Computed values

compound & space group & case & method & volume [Å³/atom] & measured \\
\hline
Ga7P6As & Imm2 & - & GFN1-xTB (tight binding) & 22.7 & - \\
hexagonal Al1 Ge1 N1 Zr1 & P6̄m2 & under an applied pressure of 1.5 GPa & rev-vdW-DF2 & 18.5 & - \\
CdI2-type HfSe₂ & - & -1% strain applied along the [112̄0] axis & PET-OMat-S+D3(BJ) (machine-learned potential) & 24.1 & - \\
rhombohedral Mn3 N1 Pt1 & R3̄m & biaxially strained by +1% in the (101̄0) plane & PET-OMat-S (machine-learned potential) & 12.7 & unstrained Mn3 N1 Pt1 (Pm-3m): volume 12.53 Å³/atom (diffraction) \\
ScTaO4 & Cmmm & - & MACE-MPA-0 (machine-learned potential) & 12.2 & - \\
rhombohedral Ga2 In1 O6 Sc1 & R3 & - & SevenNet-l3i5 (machine-learned potential) & 11.3 & - \\
ReSSe & P-3m1 & +3% biaxial strain in the (0001) plane & PBE+D3(BJ) & 18.4 & - \\
trigonal Ni1 Rh1 Ru2 & P3m1 & - & PET-OMat-S (machine-learned potential) & 13.2 & - \\
layered perovskite Sr₂MoO₄ & - & under an applied pressure of 2 GPa & DFT-PBE & 14.3 & - \\
trigonal Al2 In1 N6 Y3 & P31m & - & PET-OMat-S (machine-learned potential) & 15.2 & - \\
tetragonal C5 Mo2 Nb1 Ta2 & I4/mmm & biaxially strained by -3% in the (001) plane & DFT-PBE & 10.4 & - \\
trigonal In8 S3 Se4 Te1 & P3m1 & +2% strain applied along the [11̄00] axis & SevenNet-0+D3(BJ) (machine-learned potential) & 29.1 & - \\
monoclinic C1 Si1 Sn2 & Cm & - & DFT-PBEsol & 20.4 & - \\
orthorhombic Hf1 Si1 & Cmmm & - & DFT-r2SCAN & 17.5 & Hf1 Si1 (Pnma): volume 16.97 Å³/atom (diffraction) \\
Cd2PI & P3m1 & - & MACE-MPA-0 (machine-learned potential) & 32.7 & - \\
InGaTe2 & P4/mmm & - & DFT-PBEsol & 27.0 & - \\
W3N8 & Cmmm & +0.5% biaxial strain in the (100) plane & DFT-PBE & 12.4 & - \\
NiAs-type PtSn & - & +2% strain applied along the [11̄00] axis & DFT-PBEsol & 20.1 & unstrained PtSn (P63/mmc): volume 19.81 Å³/atom (diffraction) \\
rhombohedral ordered Ge₁.₅Si₁.₅N₄ & R3 & - & DFT-PBEsol & 10.4 & - \\
monoclinic In4 S1 Se1 Te2 & Cm & biaxially strained by -1.5% in the (100) plane & DFT-PBE & 30.6 & - \\
trigonal ordered Mg₀.₅Zn₀.₅O & P3m1 & - & optB88-vdW & 12.2 & - \\
trigonal Al3 As2 P1 & P3m1 & biaxially strained by -2.4% in the (0001) plane & GFN1-xTB (tight binding) & 20.8 & - \\
trigonal C7 Si4 Sn5 & P3m1 & - & rSCAN & 15.3 & - \\
cubic Ag1 Lu2 Tl1 & Fm3̄m & under an applied pressure of 1.5 GPa & DFT-PBEsol & 22.7 & - \\
rhombohedral Cd5 S1 Se7 Zn3 & R3m & biaxially strained by -3.6% in the (0001) plane & DFT-PBEsol & 24.4 & - \\
rhombohedral Bi1 S3 Sb3 Te3 & R3m & - & PET-OMat-S+D3(BJ) (machine-learned potential) & 28.2 & - \\
hcp Hf & - & - & DFT-PBEsol & 21.5 & volume 22.35 Å³/atom (diffraction) \\
K2PdF4 & I4/mmm & - & DFT-PBE & 17.9 & - \\
monoclinic WO₃ & P2₁/c & biaxially strained by -0.8% in the (001) plane & DFT-PBEsol & 13.6 & unstrained WO3 (P21/c): volume 13.22 Å³/atom (diffraction) \\
monoclinic Ge5 Se7 Sn2 & C2/m & -3% strain applied along the [001] axis & DFT-PBEsol & 22.6 & - \\
perovskite-type RbNbO3 & Amm2 & -3% biaxial strain in the (001) plane & PET-OMat-S (machine-learned potential) & 14.1 & unstrained RbNbO3 (Amm2): volume 13.63 Å³/atom (300 K, diffraction) \\
monoclinic ordered Sc₀.₆In₀.₄N & C2/m & - & DFT-PBE & 12.1 & - \\